Task: estimate the DFT-LDA result for AlB2-type TaB2 (+1.5% biaxial strain in the (0001) plane).
Answer: mean atomic volume 9.0 A^3/atom
In experiments on unstrained TaB2 (P6/mmm), the volume is 8.98 Å³/atom (diffraction).

Task: estimate the r2SCAN meta-GGA result for CoNiAl2 (P4/mmm) (at 12 GPa).
Answer: N(E) within ~0.2 eV of EF 0.486 states/eV per atom and Fermi-surface average of vF 4.187 10⁵ m/s

Task: estimate the CHGNet 0.3.0 (machine-learned potential) result for NaLaAlTaO6 (F-43m).
Answer: polycrystalline P-wave velocity 6.482 km/s, transverse wave speed cT in a polycrystalline solid 3.434 km/s and Debye temperature ΘD from the average sound velocity 502.4 K

Q: What does PET-OMAD-S+D3(BJ) (machine-learned potential) give for Sb2Se2Te (R-3m) (+2% biaxial strain in the (0001) plane) (remark: without LO-TO splitting)?
A: The highest optical phonon frequency at Γ is 179 cm^-1.

Task: estimate the r2SCAN meta-GGA result for Ag2Li3F5 (I4/mmm) (at 6 GPa) (remark: doubtful).
Answer: N(E) within ~0.2 eV of EF 0.174 states/eV per atom

Q: What does DFT (PBE) give for Y4ZrNi25 (Cmmm)?
A: The mean atomic volume is 13.4 A^3/atom.

Task: estimate the AM05 result for Mg2Zn3O5 (Cm) (-0.5% biaxial strain in the (001) plane).
Answer: computed smallest direct gap 1.735 eV
In experiments on Zn0.6Mg0.4O (alloy, wurtzite, P63mc), the optical gap is 4.35 eV (film, 298 K, direct-gap plot, excitonic edge, barrier layer, optical transmittance).

Q: What does DFT (PBEsol) give for AlB3N3P (Cm) (+3% biaxial strain in the (001) plane)?
A: The mean atomic volume is 10.3 A^3/atom.